We ran SevenNet-l3i5 (machine-learned potential) on rhombohedral BiInNa2Cl6 (R3) and found that its atomic volume is 30.7 Å³/atom. When rhombohedral Zr3Si3N8 (R-3m) is calculated with GGA-PBEsol, the atomic volume is 10.8 Å³/atom. We ran BEEF-vdW on hexagonal CrN2 (P-6m2) and found that its atomic volume is 8.0 Å³/atom. We ran HISS on TlSe-type GaInTe2 (+1% (110) biaxial strain) and found that its atomic volume is 31.0 Å³/atom. When hexagonal SiO2 (P6322) (uniaxially strained by +2.4% along [0001]) is calculated with r²SCAN, the atomic volume is 15.8 Å³/atom. Experimentally, unstrained SiO2 (P3221) has a volume of 12.56 Å³/atom (diffraction). We ran vdW-DF3-opt2 on tetragonal Y4La (I4/m) and found that its atomic volume is 32.2 Å³/atom. We ran r²SCAN on TiSi2 (P21/m) and found that its atomic volume is 14.2 Å³/atom. As measured, TiSi2 (Fddd) has a volume of 14.14 Å³/atom (diffraction). When tetragonal InGa2Zr (P4/mmm) is calculated with GGA-PBEsol, the atomic volume is 18.5 Å³/atom. When tetragonal CuTa3 (P4/mmm) is calculated with GGA-PBEsol, the atomic volume is 16.2 Å³/atom. We ran GGA-PBEsol on triclinic Sn3Ag8Ge (P1) and found that its atomic volume is 18.6 Å³/atom. We ran GGA-PBEsol on orthorhombic Rh3Ir (Cmmm) and found that its atomic volume is 13.6 Å³/atom. We ran optB88-vdW on rhombohedral SnPbSc2O6 (R3) (+3% (0001) biaxial strain) and found that its atomic volume is 13.7 Å³/atom.